Simulation summary

PBE+D3(BJ) run on TiSSe (P3m1) finished: incompressibility = 42 GPa
PET-MAD-S 1.6 (machine-learned potential) run on trigonal Ti3Mo3Al2C4 (#164) finished: incompressibility = 162 GPa
MACE-MPA-0 (machine-learned potential) run on trigonal Cu2InGaO4 (#164) finished: incompressibility = 129 GPa
MACE-MPA-0 (machine-learned potential) run on rhombohedral IrCo3Si4 (#146) finished: incompressibility = 251 GPa
DFT-PBEsol run on hexagonal scandium nitride (#186), cell parameters taken from InN finished: incompressibility = 100 GPa; vs measured: ScN (Fm-3m): bulk modulus = 221 GPa (powder, synchrotron XRD in a diamond anvil cell to 53.9 GPa)
GFN1-xTB (tight binding) run on Al2PAs (Cm) finished: incompressibility = 69 GPa
SevenNet-l3i5 (machine-learned potential) run on RuCoNiSi6 (P3m1) finished: incompressibility = 166 GPa
SevenNet-0 (machine-learned potential) run on AgCuSn2 (P-3m1) finished: incompressibility = 63 GPa
DFT-r2SCAN run on trigonal LuInGa2O6 (#164) finished: incompressibility = 194 GPa
DFT-PBE run on fcc lithium finished: incompressibility = 14 GPa; vs measured: Li (phase not stated): bulk modulus = 12 GPa (single crystal, 195 K, single-crystal elastic constants)
SevenNet-l3i5 (machine-learned potential) run on tetragonal LuTi2S4I (#123) finished: incompressibility = 57 GPa
r2SCAN+rVV10 run on orthorhombic GaAlPBi (#25) finished: incompressibility = 63 GPa
MACE-MPA-0 (machine-learned potential) run on AgNi (P3m1) finished: incompressibility = 115 GPa
MACE-MPA-0+D3(BJ) (machine-learned potential) run on wurtzite indium nitride finished: incompressibility = 120 GPa; vs measured: bulk modulus = 144 GPa (wurtzite, X-ray diffraction)
PET-OMat-S (machine-learned potential) run on YMgBiSb (P4/nmm) finished: incompressibility = 45 GPa
PET-OMat-S (machine-learned potential) run on LaZrTaO6 (P312) finished: incompressibility = 132 GPa
DFT (LDA) run on rhombohedral TlInTe3 (#160) finished: incompressibility = 50 GPa
DFT-PBE run on tetragonal Ba2ZrNbO6 (#123) finished: incompressibility = 158 GPa
MACE-MPA-0 (machine-learned potential) run on orthorhombic Al3PAsSb (#44) finished: incompressibility = 74 GPa
PBE+D3(BJ) run on beta-GaS (P63/mmc) finished: incompressibility = 36 GPa; vs measured: bulk modulus = 37 GPa
DFT-PBEsol run on cubic TiPtSi (#216), cell parameters taken from TiNiSi finished: incompressibility = 356 GPa
MACE-MPA-0 (machine-learned potential) run on rhombohedral Ni4SnSi3 (#146) finished: incompressibility = 139 GPa
Stillinger-Weber (force field) run on rhombohedral Cd7ZnS4Te4 (#160) finished: incompressibility = 53 GPa
GFN1-xTB (tight binding) run on tetragonal Pb6SnSe7 (#139) finished: incompressibility = 96 GPa
DFT-PBE run on cubic PbRuO3 (#221), cell parameters taken from BaRuO3 (remark: doubtful) finished: incompressibility = 136 GPa; vs measured: unstrained PbRuO3 (orthorhombic perovskite Pbnm, Pnma): bulk modulus = 189.8 GPa (powder, 300 K, synchrotron XRD in diamond anvil cell)
revPBE run on ScInO3 (Pm-3m) finished: incompressibility = 118 GPa
PET-OMat-S (machine-learned potential) run on orthorhombic GdFePt (#74) finished: incompressibility = 127 GPa
SevenNet-l3i5 (machine-learned potential) run on HfZrNb2O8 (C222) finished: incompressibility = 169 GPa
Stillinger-Weber (force field) run on trigonal HgZnSe2 (#156) finished: incompressibility = 59 GPa
PET-OMat-S (machine-learned potential) run on tetragonal W7Ta (#115) finished: incompressibility = 273 GPa
SevenNet-0 (machine-learned potential) run on tetragonal RuNiCuAl (#99) (remark: doubtful: it relaxed to a cell whose proportions differ from the given one's by over 8%) finished: incompressibility = 177 GPa
PET-OMat-S (machine-learned potential) run on orthorhombic SrCa (#51) finished: incompressibility = 14 GPa